| formula | symmetry | system | method | calculated lowest direct bandgap [eV] | lab value |
|---|---|---|---|---|---|
| AlAs3Ga3Sb | #160 | - | evGW0@r2SCAN | 1.107 | - |
| AlGaN4Sc2 | #123 | - | HSE06 | 1.943 | - |
| CdGe2I6 | C2/m | - | DD-RSH-CAM+SOC | 3.140 | - |
| ScNiAs | F-43m | -0.5% biaxial strain in the (001) plane | HSE06 | 1.641 | - |
| HfO4Zn2 | #227 | - | HSE06 | 4.408 | - |
| Ba2GaNbO6 | #139 | on the lattice of Sr2GaNbO6 | mBJ | 4.317 | - |
| MgMoN2 | P63/mmc | +2% uniaxial strain along [0001] | PBEsol | 1.734 | - |
| HfSSe | #164 | - | optB88-vdW | 1.659 | - |
| zinc-blende strontium monoxide | - | - | HSE06 | 4.755 | SrO (Fm-3m): smallest direct gap = 5.79 eV (at X, at an unstated temperature, by optical measurements, on a single crystal) |
| Cd4S3Se | P3m1 | - | PBEsol | 0.689 | - |
| BrF4I3Rb4 | #38 | - | WC | 1.582 | - |
| Pb3SeTe2 | Immm | - | HSE06 | 0.972 | - |